Computed values

compound & space group & case & experimental value & functional & result \\
\hline
Cs$_{2}$Ge$_{4}$Sr & R3, No. 146 & - & - & HSE06 & calculated bandgap energy 1.93 eV \\
HfPtCu & Cmcm & compare: elements & - & RPBE & GGA-RPBE atomic volume 17.18 Å³/atom; E$_{form}$ (GGA-RPBE) -0.765 eV atom⁻¹ \\
AlLiS$_{4}$Zn$_{2}$ & I$\bar{4}$, No. 82 & - & - & G0W0 with spin-orbit coupling & calculated bandgap energy 4.69 eV \\
AgSeTl & P4/nmm, No. 129 & ISPIN = 1 & AgSeTl (Pnma): volume 25.11 Å³/atom (diffraction) & PBE & atomic volume 26.7 Å³/atom \\
Zr2Br3Cl & Pm & - & - & r2SCAN & high-frequency dielectric constant ε$_{∞}$ (r2SCAN) 10.14 \\
NiO$_{6}$Rb$_{3}$ & Cm, No. 8 & - & - & the learned potential PET-OMATPES, at its own relaxed structure and not DFT's & volume after relaxation with a machine learning potential 19.69 Å³/atom; formation energy from a machine learning potential at its own optimized geometries -1.065 eV atom⁻¹; formation energy with respect to competing phases, with relaxations and energies from the same ML interatomic potential 51 meV per atom \\
Be$_{3}$KLi$_{2}$P$_{3}$ & P2$_{1}$/m, No. 11 & - & - & r²SCAN+rVV10 & K$_{0}$ 46 GPa \\
RbAlMoI$_{7}$ & P2$_{1}$ & - & - & r²SCAN+rVV10 & ΔE$_{f}$ -0.80 eV atom⁻¹ \\
delafossite CuLaO$_{2}$ & - & - & - & r2SCAN & proportion of oxygen p states at the valence band edge 28 %; Cu d character of the valence band edge 64 % \\
AgCu$_{2}$K$_{3}$P$_{2}$ & C2/m, No. 12 & - & - & r2SCAN & atomic volume 24.1 Å³/atom \\
Ga2O3 & P21/m & - & Ga2O3 (β, C2/m): band gap 4.6 eV & r²SCAN+U & calculated bandgap energy 3.00 eV \\
TlAgAsTe$_{2}$ & P2$_{1}$/c & - & - & r²SCAN+rVV10 & density ρ 7.21 g cm⁻³; energy above the convex hull of competing phases 12 meV per atom; E$_{coh}$ per atom 2.86 eV atom⁻¹ \\